Simulation summary

When In2S3 (space group Cc) is calculated with HSE06, the volume per atom is 26.7 Å3/atom. Experimentally, In2S3 (R-3c) has a volume of 21.83 Å³/atom (diffraction).

We ran HSE06 on a CaCoSi(100) slab (space group P4/nmm) (17.4-Å-thick slab) (remark: doubtful: it includes the strain energy of another functional's geometry) and found that its surface energy is 1.45 J m-2.

We ran HSE06 on a neutral interstitial Li atom (Li<sub>i</sub>) in half-Heusler ErAuSn (space group F-43m) (24-atom host supercell) (remark: doubtful) and found that its density of states N(E) averaged over approximately E<sub>F</sub> ± 0.4 eV is 0.151 states/eV per atom.

When vanadium substituting for Mo (site 2 of 4) in TaMo<sub>7</sub> (space group R-3m) (1 out of 28) is calculated with PBEsol, the density of states N(E) averaged over approximately E<sub>F</sub> ± 0.4 eV is 0.517 states/eV per atom.

When CaZn<sub>3</sub>Ga (space group I4mm) is calculated with PBEsol, the lowest zone-centre optic mode frequency (negative when imaginary) is 65.21 cm⁻¹.

When a BaCuSn(010) slab (space group C2/m) (8.7-Å-thick slab) is calculated with r2SCAN+SOC (remark: doubtful: it includes the strain energy of another functional's geometry), the surface energy is 0.87 J m-2.

When Bi substituting for Ge (Bi<sub>Ge</sub>) (next to 10 Mo) in Mo<sub>5</sub>Ge<sub>3</sub> (space group C2/c) (1 out of 12) is calculated with r2SCAN, the lattice parameter a is 11.10 Å, the lattice constant b is 9.923 Å, the cell length c is 4.989 Å, the doped-site bond distance d<sub>avg</sub>, averaged over the 10 nearest neighbours is 2.830 Å and the relative variation of the volume per atom is 2.116 %.

We ran r2SCAN on a La<sub>3</sub>Pt<sub>2</sub>NiZnSn<sub>2</sub>(010) slab (space group Amm2) (12.9-Å-thick slab) (remark: doubtful: the average over energy may be far from the value at the Fermi level itself, and can even change the other way) and found that its density of states N(E) averaged over approximately E<sub>F</sub> ± 0.2 eV is 0.627 states/eV per atom.

We ran PET-OMat-S (machine-learned potential) on Bi substituting for Mg (site 1 of 2) in Mg3Pb5S8 (space group Amm2) (1 in 6) and found that its substitution energy E<sub>sub</sub> is 2.30 eV.

We ran r2SCAN+rVV10 on WHfTe<sub>4</sub> (space group Cm) and found that its volume per atom is 27.1 Å3/atom.

When the neutral H vacancy (V<sub>H</sub>) (site 1 of 2) in CaH<sub>4</sub>SeO<sub>6</sub> (space group C2/c) (24-atom host supercell) is calculated with HSE06 (remark: doubtful: two programs disagree under PBEsol), the maximum atom-resolved spin moment is 0.762 μB.

We ran HSE06 on AuSn<sub>3</sub>Sb (space group P2<sub>1</sub>/c) and found that its density of states N(E) averaged over approximately E<sub>F</sub> ± 0.4 eV is 0.335 states/eV per atom.

We ran LDA on the neutral B vacancy (V<sub>B</sub>) (site 2 of 2) in Ga<sub>2</sub>B<sub>3</sub>P<sub>5</sub> (space group Imm2) (pure-element reservoirs, 30-atom supercell) (remark: doubtful: it includes the strain energy of another functional's geometry) and found that its formation enthalpy is 2.83 eV.

When a lead polonide(110) slab (space group Fm-3m) (11.6-Å-thick slab) is calculated with TASK, the ionisation energy is 4.42 eV.

We ran HSE06 on Pd<sub>2</sub>Al (space group I4/mmm) (remark: doubtful: it includes the strain energy of another functional's geometry) and found that its formation energy from the elements is -0.97 eV per atom.

We ran HSE12s on Ba<sub>2</sub>GaAsP (space group Pmmn) and found that its density of states N(E) averaged over approximately E<sub>F</sub> ± 0.4 eV is 0.278 states/eV per atom.

When Zr<sub>5</sub>TeS<sub>3</sub> (space group Cm) is calculated with PET-OMat-S (machine-learned potential), the volume per atom is 21.5 Å3/atom.

We ran HSE06 on a neutral Si vacancy in a sheet of SiAsS (36-atom cell) and found that its CBM depth below vacuum is 5.06 eV.

We ran MACE-MPA-0 (machine-learned potential) on Pb<sub>4</sub>CdTe<sub>3</sub>S<sub>2</sub> (space group Imm2) (remark: doubtful: the cell and its end members may not have kept one structure) and found that its excess enthalpy over a mechanical mixture of Immm Pb<sub>4</sub>CdTe<sub>5</sub> and Immm Pb<sub>4</sub>CdS<sub>5</sub> is 39.81 meV per atom.

When ordered Cs<sub>1.5</sub>Rb<sub>0.5</sub>PdH<sub>4</sub> (space group P-4) is calculated with r2SCAN, the formation energy from the elements is -0.35 eV per atom.

We ran r2SCAN on a Ba<sub>2</sub>MgSO<sub>6</sub>(110) slab (space group Fm-3m) (11.0-Å-thick slab) and found that its mean nearest-neighbour distance is 1.944 Å, its slab thickness between the outermost nuclei is 10.50 Å and its separation of the closest pair of atoms is 1.529 Å.

We ran SevenNet-0 (machine-learned potential) on Hf<sub>2</sub>ZrCoNi<sub>2</sub>Al<sub>3</sub> (space group Amm2) and found that its Voigt–Reuss–Hill shear modulus is 13.95 GPa, its polycrystalline Young's modulus (Hill) is 40.31 GPa, its ω<sub>max</sub>(Γ) of the simulation cell is 303.5 cm⁻¹, its excess enthalpy over a mechanical mixture of P-62m Zr<sub>3</sub>CoNi<sub>2</sub>Al<sub>3</sub> and P-62m Hf<sub>3</sub>CoNi<sub>2</sub>Al<sub>3</sub> is -1.124 meV per atom, its Poisson's ratio (Voigt–Reuss–Hill average) is 0.445 and its polycrystalline longitudinal sound velocity is 4.125 km/s.

When La2ZrO5 (space group Cmcm) is calculated with r2SCAN, the lattice parameter a is 4.217 Å, the lattice constant b is 12.03 Å and the cell length c is 11.20 Å.

When a neutral Sc vacancy (site 2 of 2) in MgSc2SnN4 (space group Pmm2) (32-atom cell) is calculated with PBEsol (remark: doubtful: the moment doesn't fit the electron count, so bands are partly filled on this k-mesh), the calculated largest eigenvalue gap in the neighborhood of the Fermi level is 0.549 eV and the calculated ε(lowest unoccupied) − ε(highest occupied) is 0.000 eV.